First-principles data

With r²SCAN, we obtain for ReRh$_2$ (No. 63) (at 2.5 GPa) a longest distance from Rh to its first shell of neighbours of 2.758 Å and a change in volume of -0.735 %. With LDA (VWN), we obtain for Sc$_2$TiZnN (No. 123) a computed band gap of 0.00 eV. With PET-MAD-S 1.6+D3(BJ) (machine-learned potential), we obtain for ordered RbAl$_{0.25}$Ga$_{0.75}$Si$_{0.5}$Ge$_{0.5}$ (No. 44) (+2.4% uniaxial strain parallel to [001]) an energy relative to the unstrained cell of 4.957 meV/atom and a uniaxial stress, positive in tension of 2.219 GPa. With WC, we obtain for ZrV2Ru3 (P4/mmm) a density of states within about 0.2 eV of the Fermi level of 0.911 states/eV per atom. With WC, we obtain for SrPd2Au (R-3m) a density of states within about 0.2 eV of the Fermi level of 0.406 states/eV per atom and a mean Fermi velocity of 7.266 10⁵ m/s. Calculations on ScNiC2 (Amm2) with r²SCAN yield a density of 4.984 g/cm³, a mean distance to the nearest neighbour of 1.776 Å, a lattice constant a of 3.289 Å, a lattice constant b of 4.436 Å, a lattice constant c of 5.831 Å and a mean distance from the Sc site to its 14 nearest neighbours of 2.647 Å. With rVV10, we obtain for RbTaOI3Br (P1, triclinic) a formation energy of -1.63 eV/atom. With HSE06, we obtain for SrTa$_2$O$_6$ (No. 12) a computed band gap of 5.81 eV. When SrTa2O6 (Pnma) is measured, the band gap is 4.4 eV (powder, diffuse-reflection absorption spectroscopy). Calculations on SrI$_2$ (No. 166) with LDA yield a lowest optical phonon at the zone centre (negative if imaginary) of 73.89 cm⁻¹. Calculations on K$_2$GeF$_2$Cl$_4$ (No. 139) with r²SCAN yield a lowest optical phonon at the zone centre (negative if imaginary) of -49.34 cm⁻¹, a mean electronic relative permittivity of 2.471, a long-wavelength refractive index (mean over directions) of 1.572 and a birefringence (extraordinary less ordinary index) of -0.104. Calculations on Al3B3As4Sb2 (P3m1) (+0.75% biaxial strain in the (0001) plane) with SG4 yield a lowest optical phonon at the zone centre (negative if imaginary) of 35.72 cm⁻¹. With GW (G0W0@HSE06), we obtain for ordered Sc$_{0.5}$Al$_{0.5}$N (No. 164) a computed band gap of 1.55 eV. With HSE06, we obtain for LaBi$_2$O$_4$Cl (No. 123) a volume of 17.8 Å³/atom. Calculations on beta-Sn (No. 141) (-1.5% uniaxial strain parallel to [110]) with r²SCAN yield a lattice constant a of 5.829 Å, a lattice constant c of 3.226 Å, a density of 7.194 g/cm³, a mean distance to the nearest neighbour of 3.024 Å, a shortest distance from Sn to its first shell of neighbours of 3.024 Å and a longest distance from Sn to its first shell of neighbours of 3.226 Å. In the lab, unstrained Sn (white tin, I41/amd) shows a density of 7.3 g/cm³ (293 K). In the lab, unstrained Sn (βSn, I41/amd) shows a = 5.831, c = 3.182 Å (in Ni-P-Sn multiphase sample, may dissolve Ni, XRD). With PET-OMat-S (machine-learned potential), we obtain for K$_3$Sc$_3$Se$_2$STe$_3$ (No. 8) (-0.8% uniaxial strain parallel to [100]) a volume of 29.0 Å³/atom. With GGA-PBEsol, we obtain for IrGa$_2$ (No. 71) (remark: without LO-TO splitting) a highest zone-center phonon frequency of 257 cm-1.